Simulation summary

DFT (PBE) gives an ultrathin sheet of ZrTe2 (zirconium(IV) telluride) a lowest Γ-point phonon frequency excluding acoustic modes (imaginary reported as negative) of 94.85 cm-1.
DFT (PBEsol) gives Ge2Si3C5 (space group P3m1) (+3% biaxial strain in the (0001) plane) an average volume per atom of 11.6 Å³/atom.
DFT (PBE) gives Ca3In2 (space group P4/mbm) a lowest Γ-point phonon frequency excluding acoustic modes (imaginary reported as negative) of 60.60 cm-1.
MACE-MPA-0 (machine-learned potential) gives La2YAlO6 (space group C2/m) a formation energy of -3.47 eV per atom.
vdW-DF-C09 gives Ga2PSb (space group P3m1) an average volume per atom of 24.8 Å³/atom.
PET-OMAD-S (machine-learned potential) predicts that PbNbO3 (space group Pm-3m) (-3.6% biaxial strain in the (001) plane, other dimensions held) has a strain energy per atom of 51.75 meV/atom and a ⟨σ_∥⟩ (tension positive) of -19.73 GPa.
DFT (PBEsol) gives Ge3Si (space group P6_3mc) (-2.4% biaxial strain in the (0001) plane) a strain component in the direction normal to (0001) of 0.915 %.
DFT (PBE) gives W2N (ditungsten nitride) (space group R-3m) an average volume per atom of 12.3 Å³/atom.
DFT (PBE) gives AlP (aluminum monophosphide) (space group P6_3mc) (at 10 GPa) a lowest Γ-point phonon frequency excluding acoustic modes (imaginary reported as negative) of 83.70 cm-1 and an average electronic part of the relative permittivity of 8.154. As measured, AlP (F-43m) at ambient pressure has an electronic permittivity of 7.54.
DFT (PBEsol) gives B2 cobalt monoaluminide a bulk modulus of 194 GPa. Measurements on it find a bulk modulus of 162 GPa (CsCl type).
WC gives CuPt-type InGaAs2 a lowest Γ-point phonon frequency excluding acoustic modes (imaginary reported as negative) of 47.07 cm-1.
DFT (PBE) gives W4Nb (space group I4/mmm) a c-axis resistivity scaling figure of merit (ρ_0λ) of 13.86 10⁻¹⁶ Ω m².
rVV10 gives Pb2BiTaO6 (space group Pmm2) an average electron effective mass of 0.53 m_0.
PET-OMat-S (machine-learned potential) predicts that Sc2FeAlO6 (space group R3) has a lowest Γ-point phonon frequency excluding acoustic modes (imaginary reported as negative) of 196.2 cm-1.
PW91 predicts that an ultrathin sheet of WTe2 (tungsten(IV) telluride) has a calculated energy band gap of 1.23 eV.
SevenNet-l3i5 (machine-learned potential) gives CuInHf2O6 (space group P4/mmm) an average volume per atom of 13.5 Å³/atom.
r2SCAN meta-GGA predicts that Ti3Pt2NiGe3 (space group I-4m2) (+3.6% biaxial strain in the (001) plane, other dimensions held) has a strain energy per atom of 42.41 meV/atom and a ⟨σ_∥⟩ (tension positive) of 10.65 GPa.
GFN1-xTB (tight binding) gives Chevrel-phase NaMo6Se8 (+2% biaxial strain in the (10-10) plane) a calculated energy band gap of 0.00 eV.
DFT-LDA gives NaSr2SiCl (space group P4mm) a density of states within about 0.2 eV of the Fermi energy of 0.302 states/eV per atom.
DFT (PBEsol) predicts that Mg2GeSiO6 (space group Cc) (+3% shear strain between [100] and [010]) has an average electron effective mass of 0.43 m_0.
PBE+D3(BJ) gives BP (space group P-6m2) (started as P-6m2) a formation energy of 0.01 eV per atom. When BP (F-43m) is measured, the formation enthalpy is -115 kJ/mol (give or take 0.024, from β-rhombohedral boron and white phosphorus, at 298 K, by fluorine combustion calorimetry).
r2SCAN meta-GGA gives HfMoSi (space group Pnma) a density of states within about 0.4 eV of the Fermi energy of 0.399 states/eV per atom.
HSE06 hybrid DFT gives BiMn2ScO6 (space group R3) (-2.4% biaxial strain in the (0001) plane) a maximum local spin moment of 4.354 Bohr magnetons.
rev-vdW-DF2 gives NbMoTe4 (space group P-6m2) a density of states within about 0.2 eV of the Fermi energy of 0.572 states/eV per atom.